DFT results

Formula, Symmetry, Case, Theory, Remark, Result, lab value
Sc2Ge, "P-3m1, No. 164", -, HSE06+D3(BJ), without LO-TO splitting, ω_max(Γ) 257 cm^-1, -
GaRhRuZr, "F-43m, No. 216", "+3.38% shear, axes [110] and [001]", SevenNet-l3i5 (machine-learned potential), -, strain energy Es 2.908 meV per atom; shear stress component 1.768 GPa, -
ZnPtHfMg, "F-43m, No. 216", (001) plane strained biaxially by -0.75%, DFT (LDA), -, electronic density of states near the Fermi level (within about 0.2 eV) 0.422 states/eV per atom; Fermi velocity averaged over the Fermi surface 4.190 10⁵ m/s; strain energy Es 0.754 meV per atom; mean in-plane stress σ∥ (positive = tensile) -1.056 GPa, -
VZrCrRu, P4mm, on the lattice of TaZrCrRu, DFT-PBEsol, -, magnetization M 0.14 μ_B/atom, -
SnPbSr2O6, "P2_1/c, No. 14", -, DFT (r2SCAN), -, volume 14.0 Å³/atom, -
Bi2OS2, Ibam, +1.5% shear strain between [100] and [001], HISS+SOC, -, calculated minimum vertical band gap 2.016 eV, "Bi2OS2 (P4/nmm): optical gap 0.99 eV (from a Tauc plot that assumes a direct transition, at an unstated temperature, by diffuse reflectance, on a powder)"
Pt2TiS2Se4, "P3m1, No. 156", at 1 gigapascals, r²SCAN+D3(BJ), -, electronic density of states near the Fermi level (within about 0.2 eV) 0.171 states/eV per atom, -
Ca2LiAsO, "P4/mmm, No. 123", -, DFT-PBEsol, -, bulk modulus B0 68 GPa, -
inverse Heusler AlFeMn2, "F-43m, No. 216", -, hybrid DFT (HSE06), doubtful, G_Hill 47.59 GPa; Young's modulus E in the Hill approximation 120.9 GPa; second-order elastic constant C11 107.8 GPa; second-order elastic constant C12 77.29 GPa; second-order elastic constant C44 96.97 GPa; Poisson's ratio (Hill) 0.270, -
ZnCuRhY, "F-43m, No. 216", -, SevenNet-0 (machine-learned potential), -, ΔHf -0.46 eV atom⁻¹, -
Al4SrS7, "C2/c, No. 15", -, DFT (r2SCAN), -, minimum optical phonon frequency ω_min at the Γ point (imaginary modes negative) 41.44 cm^-1; average high-frequency dielectric constant 4.124; isotropically averaged refractive index n(λ → ∞) 2.031, -
LaNiAs, P63/mmc, -, hybrid DFT (HSE06), -, volume 20.3 Å³/atom, -
HfZn6O8, "Fm-3m, No. 225", -, DFT-PBEsol, -, volume 10.6 Å³/atom, -
LaZnSi, I41md, -, DFT-PBEsol, -, ΔHf -0.65 eV atom⁻¹, -
Ru5NiCo2, "I4/mmm, No. 139", -, DFT (r2SCAN), -, volume 12.5 Å³/atom, -
Cd5MgS4TeSe, Pm, -, DFT-PBEsol, -, polycrystalline longitudinal elastic wave velocity vl 3.965 km/s; transverse sound velocity vt of the polycrystalline aggregate 1.832 km/s; Debye temperature from elastic constants 206.6 K, -
KNa2P, Fm-3m, -, DFT-PBEsol, -, minimum optical phonon frequency ω_min at the Γ point (imaginary modes negative) 126.5 cm^-1; optical birefringence (extraordinary minus ordinary) 0.000, -
BaLaCuO4, I4mm, +2% biaxial strain in the (001) plane, LAK, -, electronic density of states near the Fermi level (within about 0.2 eV) 0.233 states/eV per atom, -
Ta2P3, "P-6m2, No. 187", -, PET-MAD-S 1.6 (machine-learned potential), without LO-TO splitting, ω_max(Γ) 536 cm^-1, -
PdMo2V3, "P4/mmm, No. 123", -, DFT-PBEsol, -, (ρλ)_ab 10.44 10⁻¹⁶ Ω m²; out-of-plane (c-axis) ρλ product 11.87 10⁻¹⁶ Ω m²; Poisson's ratio (Hill) 0.362; polycrystalline longitudinal elastic wave velocity vl 5.978 km/s; transverse sound velocity vt of the polycrystalline aggregate 2.779 km/s; Debye temperature from elastic constants 386.1 K, -
WMg3As3, "Cmcm, No. 63", -, DFT (r2SCAN), -, ρ_calc 5.719 g/cm³; average nearest-neighbor distance 2.572 Å; a-axis lattice constant 9.994 Å; b-axis length 10.73 Å; c-axis length 5.213 Å; average nearest-neighbor distance at the 6-coordinate As site 2.708 Å, -
Cd2Mg2STe3, "Cm, No. 8", (001) plane strained biaxially by -3.6%, DFT (r2SCAN), -, longest S–X distance (X = first-shell neighbor) 2.587 Å; perpendicular strain ε⊥ along the (001) normal 4.323 %, -
Mo2WS2Se4, "Cm, No. 8", +2.4% strain applied along the [010] axis, GFN1-xTB (tight binding), -, calculated energy band gap 1.12 eV, -
Au2IrZn3, "P4/mmm, No. 123", -, DFT-PBEsol, -, minimum optical phonon frequency ω_min at the Γ point (imaginary modes negative) 53.19 cm^-1, -
Sr4TeS3, "Pm-3m, No. 221", -, DFT (r2SCAN), -, lattice thermal conductivity (κxx + κyy + κzz)/3 at 300 K 4.688 W/m-K; lattice thermal conductivity (κxx + κyy + κzz)/3 at 300 K with one isotope per element 4.730 W/m-K, -
Zn5MgSe6, "P3m1, No. 156", -, DFT (LDA), -, calculated energy band gap 1.31 eV, -
PdTa2, "I4/mcm, No. 140", -, DFT-PBEsol, -, volume 17.0 Å³/atom, -
Pd2MoTa, "Cmmm, No. 65", -, PET-OMAD-S (machine-learned potential), -, volume 15.2 Å³/atom, -
Sc2Ru2Al, Immm, -0.8% biaxial strain in the (001) plane, DFT-PBEsol, without LO-TO splitting, ω_max(Γ) 386 cm^-1, -
Zn2ScSbSO5, "P1, No. 1", -, DFT (r2SCAN), -, me* 0.32 m_0, -
Zn4AsPN6, "Cm, No. 8", (010) plane strained biaxially by +1%, PBEsol+D3(BJ), -, calculated energy band gap 2.08 eV, -
AlB2-type titanium diboride, "P6/mmm, No. 191", -, DFT (r2SCAN), doubtful, Drude plasma energy ħω_p along the c axis 3.516 eV, -